DFT results

When a Hf_In center in B2 InPd (site fraction 1/16) is calculated with r2SCAN meta-GGA, the unit-cell parameter a is 3.270 angstrom, the mean dopant–neighbour distance over the 8 closest atoms is 2.774 angstrom and the relative change in volume per atom is 0.373 %.

We ran DFT (PBEsol) on NbMo5 (C2/m) and found that its density of states within about 0.2 eV of the Fermi energy is 0.531 states/eV per atom, its Voigt–Reuss–Hill shear modulus is 114.5 GPa, its E_Hill is 300.1 GPa, its VRH Poisson's ratio is 0.310, its longitudinal wave speed cL in a polycrystal is 6.412 km/s and its aggregate shear-wave velocity VS is 3.361 km/s.

When ZrNbSb (I4/mmm) is calculated with HSE06 hybrid DFT, the density of states within about 0.4 eV of the Fermi energy is 0.400 states/eV per atom.

When the (11-20) surface of InGaF6 (R-3) (7.8 Å film) is calculated with r2SCAN meta-GGA, the valence band maximum below the vacuum level is 10.10 eV.

We ran HSE06+D3 on a 2D slab of InGeTe3 (R-3) (number of layers: 1) (remark: doubtful) and found that its conduction-band effective mass is 0.40 m0.

When N substituting for C (site 2 of 8) in WSi7C8 (Pm) (1 in 16) is calculated with r2SCAN meta-GGA, the density of states within about 0.4 eV of the Fermi energy is 0.149 states/eV per atom.

When Zn substituting for Ni in NiAl3 (Pnma) (1 in 8) is calculated with HSE06 hybrid DFT, the substitution energy E_sub is 2.32 eV.

When Sn substituting for As in In3AsS3 (P1) (1 in 4) is calculated with r2SCAN+D3(BJ) (remark: doubtful: the moment doesn't fit the electron count, so bands are partly filled on this k-mesh), the net μ_spin per cell is 0.671 μB and the largest single-site spin moment (m_max) is 0.115 μB.

When the iron nitride FeN4 (P-1) is calculated with DFT-LDA, the theoretical energy band gap is 0.00 eV.

When the (010) surface plane of strontium zirconium oxide Sr2ZrO4 (Pbam) (5.1 Å thin film) is calculated with DFT (PBEsol), the specific surface energy is 1.21 J m⁻².

When TlHgCl3 (Pnma) is measured, the band gap is 2.74 eV (single crystal, 292 K, optical absorption edge). When the thallium mercury chloride TlHgCl3 (Pnma) is calculated with HISS, the theoretical energy band gap is 4.08 eV.

When a neutral Mg_Ag center in intermetallic Mg3Y3Ag2Zn (P31m) (vs. pure elements, 27 atoms/cell) is calculated with PET-OMAD-S (machine-learned potential), the formation energy is 0.89 eV.

We ran r2SCAN meta-GGA on a neutral Pd-on-Cu antisite in ScPdCu (Cmcm) (36-atom cell) and found that its density of states within about 0.4 eV of the Fermi energy is 0.597 states/eV per atom.

When the calcium magnesium germanide CaMgGe (P4/nmm) is calculated with DFT (PBEsol), the K0 is 48 GPa.

When Sb substituting for Ge (site 7 of 9) in Sn2Ge9Si (P3m1) (1 in 36) is calculated with DFT-LDA (remark: doubtful: it includes the strain energy of another functional's geometry), the substitution energy E_sub is 0.46 eV.

When intermetallic Hf2Ni4ZnIn (10-10) (P-3m1) (7.2 Å thin film) is calculated with HSE06 hybrid DFT, the theoretical energy band gap is 0.00 eV.

In the lab, undoped MgTe (zincblende, F-43m) shows a band gap of 3.4 eV (direct, low temperature). When a Bi_Te center in magnesium telluride MgTe (R-3m) (site fraction 1/14) is calculated with DSH, the theoretical largest eigenvalue gap in the neighborhood of the Fermi level is 1.562 eV, the theoretical energy of the lowest unoccupied state relative to the highest occupied state is 1.496 eV, the net μ_spin per cell is 1 μB and the largest single-site spin moment (m_max) is 0.317 μB.

We ran vdW-DF-C09 on a thin (001)-oriented layer of platinum copper antimonide Pt6Cu5Sb (~12 Å thick, indexed on the ordered crystal's axes) and found that its E_vac − EF is 5.20 eV.

We ran PET-OMAD-S (machine-learned potential) on intermetallic Nb2VAu2 (I4/mmm) and found that its lowest Γ-point phonon frequency excluding acoustic modes (imaginary reported as negative) is 89.77 cm-1.

When a neutral H interstitial in LuPdAs (P31m) (27-atom cell, from the pure elements) is calculated with DFT (PBEsol), the formation energy is 0.67 eV.

We ran HISS on LaMgNO (Pmc21) and found that its theoretical largest eigenvalue gap in the neighborhood of the Fermi level is 2.520 eV and its theoretical energy of the lowest unoccupied state relative to the highest occupied state is 2.520 eV.

When intermetallic In6Sn7 (0001) (R-3m) (10.1 Å thin film) is calculated with r2SCAN meta-GGA, the E_vac − EF is 4.11 eV.

When a 2D slab of alpha-GaTe (number of layers: 1) is calculated with DFT-LDA, the E_vac − E_CBM is 3.50 eV.

We ran HSE06 hybrid DFT on a S_Se center (next to 3 Be and 1 Mg) in magnesium beryllium selenide MgBe2Se3 (Cc) (dopant: S, 16.7%) and found that its unit-cell parameter a is 6.541 angstrom, its lattice parameter b is 11.50 angstrom, its unit cell dimension c is 6.477 angstrom, its mean dopant–neighbour distance over the 4 closest atoms is 2.239 angstrom and its relative change in volume per atom is -2.745 %.